DFT results

Crystal & Space group & System & Theory & Remark & Result & experiment \\
\hline
BeSiB2P4 & I-4 & - & r2SCAN & - & B0 131 GPa & - \\
Ca4Ni3O10 & Pbca & - & HSE06 & - & computed lowest direct bandgap 2.52 eV & - \\
Rh & P4_132 & - & r2SCAN & the magnetic order is undecided & maximum local magnetic moment 0.35 Bohr magnetons; magnetization 0.24 T; spin polarization ratio at the Fermi energy (absolute value) 22 %; energy by which FM order is favored over the best competing order 1 meV per magnetic atom & - \\
Cs4HfIn4SiP8 & I222 & - & HSE06 & - & computed VBM–CBM gap 2.35 eV & - \\
C40 TaSi2 & P6422 & (0001) surface & r2SCAN & - & E_vac − EF 4.21 eV & TaSi2 (P6222): work function 4.71 eV (298 K) \\
Sc2Zr2Mn3Fe3Ru2(10-10) & P-6m2 & - & r2SCAN & - & γ_surf 1.89 J/m² & - \\
Hg2OCl2 & P-1 & - & G₀W₀@r2SCAN & - & computed Eg^QP (G₀W₀) 3.18 eV & - \\
Tl4WO5 & I4 & - & r2SCAN+U & - & theoretical density 9.85 g/cc; energy above the convex hull of competing phases -2 meV atom⁻¹ & - \\
Mg3FeGeO6 & C2 & (131) surface & r2SCAN & - & γ_surf 0.78 J/m² & - \\
Cd16PdTe15 & I-43m & - & r2SCAN & - & formation energy -0.48 eV atom⁻¹ & - \\
ScZrFe3Al & P6_3mc & - & r2SCAN & - & B0 117 GPa & - \\
Na6Li6MgO7 & R-3 & - & HSE06 & - & computed VBM–CBM gap 3.98 eV & - \\
monoclinic double perovskite Sr2CaMoO6 & - & - & r2SCAN+rVV10 & - & theoretical density 4.95 g/cc; energy above the convex hull of competing phases -27 meV atom⁻¹; cohesive energy of the solid 5.90 eV atom⁻¹ & - \\
Zr2TiGe2C2 & P-3m1 & - & PBEsol & - & formation energy -0.71 eV atom⁻¹ & - \\
Ba3SiO & P63cm & - & HSE06 & - & computed lowest direct bandgap 0.90 eV; computed SOC-corrected band gap 0.84 eV; theoretical density 4.91 g/cc; energy above the convex hull of competing phases 62 meV atom⁻¹ & Ba3SiO (orthorhombic inverse perovskite, Pnma): band gap 0.62 eV (ceramic, 300 K, diffuse reflectance) \\
FeMoO4 & P-43m & - & HSE06 & - & computed VBM–CBM gap 2.59 eV & - \\
LaMnTi2O6 & Pmc21 & - & r2SCAN & - & maximum local magnetic moment 3.99 Bohr magnetons; magnetization 0.00 T; energy by which FM order is favored over the best competing order -9 meV per magnetic atom & - \\
TiBBi & Cmcm & - & r2SCAN & - & atomic volume 18.1 Å^3/atom & - \\
CuSiB6 & Cmce & - & the study of doping limits (r2SCAN, against HSE06's band edges) & - & E_CBM − E_pin for n-type doping 1.41 eV & - \\
Cs10Si4Te3 & P1 & - & r2SCAN & - & computed lowest direct bandgap 1.86 eV & - \\
AgZn2AlTe4 & I-42m & - & derived from HSE06, and from the study of doping limits (r2SCAN, against HSE06's band edges) & - & energy difference between the n-type and p-type doping limits 1.00 eV & - \\
DyNi4As2 & P4_2/mnm & - & r2SCAN & - & shear elastic modulus 70 GPa; E 184 GPa & - \\
Tl2TaF7 & P2_1/c & - & r2SCAN & - & hole self-trapping energy 1.66 eV; depth of the in-gap state of the self-trapped hole 3.62 eV & - \\
RbNa5Ba3O6 & P2_1/m & - & PBE0 & - & computed VBM–CBM gap 2.93 eV & - \\